Simulation summary

formula, space group, case, measured, theory, remark, result
Pd2CuRb2S4, Pm, -, -, HSE06, -, calculated E_gap 1.5 eV
FeGe2 (iron digermanide), Fm-3m, (210) slab, -, r2SCAN, -, work function Φ 4.7 eV
BiPd2Sr, Pmmn, -, -, r2SCAN+rVV10, -, enthalpy of formation -0.6 eV per atom
marcasite-type osmium diphosphide, -, -, -, r2SCAN+rVV10, -, energy release (−ΔE) on reactive uptake of O2 5.33 eV per molecule; gravimetric O2 uptake in the first step 31.7 %
Ca3Zn2O5, R-3m, -, -, r2SCAN, -, magnetization M 0.0 Bohr magnetons per atom
Sn2Al2O5, I4/mmm, -, -, r2SCAN+rVV10, -, calculated minimum direct band gap 2.74 eV
Sn3Pd13Ni4, Pmm2, -, -, r2SCAN, the magnetic order is undecided, highest magnetic moment on any atom 0.90 Bohr magnetons; saturation magnetization 0.15 T; magnitude of the spin polarisation P at the Fermi energy 38 %; ferromagnetic stabilization energy relative to the lowest competing magnetic order 1 meV per magnetic atom
NaMnO2 (sodium manganese(III) oxide), I-42d, -, "NaMnO2 (C2/m): ordered moment 2.92 μB (for Mn, neutron powder diffraction)", r2SCAN+U, -, highest magnetic moment on any atom 3.15 Bohr magnetons; saturation magnetization 0.00 T; ferromagnetic stabilization energy relative to the lowest competing magnetic order -44 meV per magnetic atom